Calculated properties

At the PBE level, hexagonal diamond Si in P63/mmc shows a theoretical E$_{gap}$ of 0.46 eV. Measurements on it find a band gap of 1.2 eV (4-layer polytype, optical transmission).
According to PBE, orthorhombic ScHfMo$_{2}$Ga$_{2}$ in Amm2, No. 38 (under uniaxial strain of +3% in the [010] direction) (remark: doubtful: the average over energy may be far from the value at the Fermi level itself, and can even change the other way) has an average DOS within approximately ±0.4 eV of the Fermi level of 0.714 states/eV per atom.
At the LDA level, tetragonal AlPO$_{4}$ in I$\bar{4}$, No. 82 shows a theoretical E$_{gap}$ of 5.94 eV. When AlPO4 (phase not stated) is measured, the optical gap is 8.1 eV.
According to LDA, monoclinic HfTa$_{3}$Si$_{4}$ in Pm, No. 6 has a formation enthalpy of -0.58 eV/atom.
At the rVV10 level, Mo2S2SeTe in P3m1 (+1% biaxial strain in the (0001) plane) shows a lattice constant a of 3.377 Å, a cell parameter along the c axis of 13.01 Å, a theoretical density of 5.978 g/cm^3, an average distance from each atom to its closest neighbor of 2.529 Å, a d$_{min}$(Se–first shell) of 2.581 Å and a longest Se bond length in the first coordination shell of 2.581 Å.
According to PBE, trigonal HfSi$_{3}$C$_{2}$Ge$_{2}$ in P3m1, No. 156 (remark: doubtful: it includes the strain energy of another functional's geometry) has a formation enthalpy of 0.07 eV/atom.
At the PBE level, In2YAlN4 in P3m1 shows a directionally averaged hole effective mass (harmonic mean) of 0.338 m₀, a polycrystalline shear modulus in the Voigt-Reuss-Hill approximation of 44.15 GPa, an E$_{VRH}$ of 118.7 GPa, an elastic constant C$_{11}$ of 196.3 GPa and an elastic constant C$_{12}$ of 89.28 GPa.
At the SevenNet-l3i5 (machine-learned potential) level, RuSnSr<sub>2</sub>O<sub>6</sub> in P4/mmm shows a formation enthalpy of -1.91 eV/atom.
According to MACE-MPA-0 (machine-learned potential), tetragonal CaMgV$_{2}$P$_{4}$ in P4/mmm, No. 123 has a polycrystalline shear modulus in the Voigt-Reuss-Hill approximation of 42.79 GPa, an E$_{VRH}$ of 106.7 GPa, an elastic constant C$_{11}$ of 178.8 GPa, an elastic constant C$_{12}$ of 12.37 GPa, an elastic constant C$_{13}$ of 12.01 GPa and an elastic constant C$_{33}$ of 202.8 GPa.
According to LDA, monoclinic Al$_{2}$TaCo$_{3}$ in Cm, No. 8 (remark: doubtful: it includes the strain energy of another functional's geometry) has a formation enthalpy of -0.29 eV/atom.
At the PBEsol level, monoclinic CdZnW$_{2}$O$_{8}$ in P2, No. 3 (under uniaxial strain of +1.2% in the [100] direction) shows an E(ε) − E(0) of 0.580 meV atom⁻¹ and a uniaxial stress (tension positive) of 1.538 GPa.
At the LDA level, cubic CO$_{2}$ in Fd$\bar{3}$m, No. 227 shows a theoretical density of 2.365 g/cm^3, an average distance from each atom to its closest neighbor of 1.359 Å, a lattice constant a of 6.276 Å and a C-site bond length averaged over the 4 nearest neighbours of 1.359 Å. Experiment gives CO2 (solid, Pa-3) a density of 1530 kg/m³ (194 K).
At the PET-MAD-S 1.6 (machine-learned potential) level, rhombohedral Y$_{2}$InGaO$_{6}$ in R3, No. 146 (+1.5% [1$\bar{1}$00]/[0001] shear strain) shows an E(ε) − E(0) of 0.622 meV atom⁻¹ and a shear stress of 1.025 GPa.
According to PBEsol+D3, orthorhombic AgCuS in Cmcm, No. 63 (remark: doubtful: it relaxed to a cell whose proportions differ from the given one's by over 8%) has a mean atomic volume of 16.5 Å^3/atom. Experimentally, it has a volume of 18.00 Å³/atom (diffraction).
According to CHGNet 0.3.0 (machine-learned potential), tetragonal Ti$_{2}$Rh$_{3}$Co$_{3}$ in P$\bar{4}$m2, No. 115 (+1.5% equibiaxial strain in (001)) has a mean atomic volume of 13.2 Å^3/atom.
According to PBE, Sr2ZrSnO6 in P4/mmm has a theoretical E$_{gap}$ of 2.61 eV.
At the r2SCAN level, monoclinic LuInTa$_{2}$O$_{8}$ in P2, No. 3 (-1.5% equibiaxial strain in (001)) shows a lattice constant a of 4.856 Å, a b-axis lattice constant of 5.679 Å, a cell parameter along the c axis of 5.251 Å, a theoretical density of 8.948 g/cm^3, an average distance from each atom to its closest neighbor of 1.958 Å and a d$_{min}$(O–first shell) of 1.876 Å.
At the SevenNet-0 (machine-learned potential) level, Ti4CN3 in R-3m shows a mean atomic volume of 9.7 Å^3/atom.
According to PBEsol, rhombohedral AgPO$_{3}$ in R$\bar{3}$c, No. 167 has a mean atomic volume of 9.1 Å^3/atom. Experimentally, AgPO3 (P21/c) has a volume of 13.24 Å³/atom (293 K, diffraction).
According to r2SCAN, trigonal LaYAl$_{2}$O$_{6}$ in P$\bar{3}$m1, No. 164 has an electron band mass of 0.41 m₀.
According to r2SCAN+rVV10, cubic diamond (C) has a mean atomic volume of 5.6 Å^3/atom. As measured, it has a volume of 5.67 Å³/atom (diffraction).
At the MACE-MPA-0 (machine-learned potential) level, trigonal Ga$_{6}$Al$_{2}$PAs$_{7}$ in P3m1, No. 156 shows an elastic constant C$_{44}$ of 27.72 GPa, a Poisson's ratio (Voigt–Reuss–Hill average) of 0.298, an empirically predicted hardness H$_{V}$ of 5.097 GPa, a v$_{L}$ (polycrystal) of 5.060 km/s, a polycrystalline transverse sound velocity of 2.715 km/s and a Debye characteristic temperature from elastic data of 316.1 K.
According to PBEsol, rhombohedral TiTaSi$_{2}$ in R$\bar{3}$m, No. 166 has an average DOS within approximately ±0.2 eV of the Fermi level of 0.603 states/eV per atom and a mean Fermi speed of 4.047 10⁵ m/s.
At the PBEsol level, orthorhombic Pb$_{4}$SSe$_{2}$Te in Pmm2, No. 25 shows a mean atomic volume of 29.0 Å^3/atom.
At the PBEsol level, orthorhombic TlInZr$_{2}$O$_{6}$ in Amm2, No. 38 shows an electron band mass of 0.35 m₀.
At the LDA level, α-PbO in P4/nmm shows a mean atomic volume of 18.9 Å^3/atom. In experiments on it, the volume is 19.68 Å³/atom (77 K, diffraction).
At the PBE level, orthorhombic YSc$_{6}$InN$_{8}$ in Cmmm, No. 65 (+1.5% equibiaxial strain in (001)) shows an electron band mass of 0.27 m₀.
According to SevenNet-l3i5 (machine-learned potential), monoclinic K$_{2}$CoI$_{4}$ in P2$_{1}$/m, No. 11 (+1.6% equibiaxial strain in (001)) has a mean atomic volume of 44.0 Å^3/atom.
According to PBE, tetragonal HfZrGe$_{2}$O$_{8}$ in I$\bar{4}$, No. 82 has a lattice constant a of 4.911 Å, a cell parameter along the c axis of 10.65 Å, a theoretical density of 7.021 g/cm^3, an average distance from each atom to its closest neighbor of 1.862 Å, a d$_{min}$(O–first shell) of 1.804 Å and a longest O bond length in the first coordination shell of 1.806 Å.
According to PET-OMAD-S (machine-learned potential), NbSiC2 in R3m has an elastic constant C$_{44}$ of 45.92 GPa, a Poisson's ratio (Voigt–Reuss–Hill average) of 0.328, a v$_{L}$ (polycrystal) of 7.767 km/s, a polycrystalline transverse sound velocity of 3.933 km/s and a Debye characteristic temperature from elastic data of 570.6 K.
At the PBE level, Zr2GeSiO8 in Cmm2 shows a formation enthalpy of -2.57 eV/atom.
At the r2SCAN level, monoclinic PbSe$_{2}$O$_{5}$ in P2$_{1}$/c, No. 14 (remark: doubtful) shows an electron band mass of 1.68 m₀.